PdPt$_6$Mg (No. 225); SG4; cell volume per atom: 14.8 Å^3/atom
Ti$_3$C$_2$N (No. 164), uniaxial [1$\bar{1}$00] strain of +2.4%; GFN1-xTB (tight binding); cell volume per atom: 9.7 Å^3/atom
Ru$_2$LaAs$_2$ (No. 139); PET-OMAD-S (machine-learned potential); cell volume per atom: 18.3 Å^3/atom
Sr$_2$CN$_2$F$_2$ (No. 164), uniaxial [1$\bar{1}$00] strain of -1%; DFT (r2SCAN); cell volume per atom: 16.7 Å^3/atom
Rb2ZrCl6 (R-3), +2.4% biaxial strain in the (11-20) plane; PET-MAD-S 1.6+D3(BJ) (machine-learned potential); cell volume per atom: 29.5 Å^3/atom; vs lab value: unstrained Rb2ZrCl6 (Fm-3m): volume 29.29 Å³/atom (diffraction)
AlMoNb$_2$ (No. 40); hybrid DFT (HSE06); cell volume per atom: 16.4 Å^3/atom
Rh (R-3m); DFT (r2SCAN); cell volume per atom: 13.8 Å^3/atom; vs lab value: Rh (Fm-3m): volume 13.75 Å³/atom (diffraction)
TaScN$_2$O (No. 46); SG4; cell volume per atom: 11.5 Å^3/atom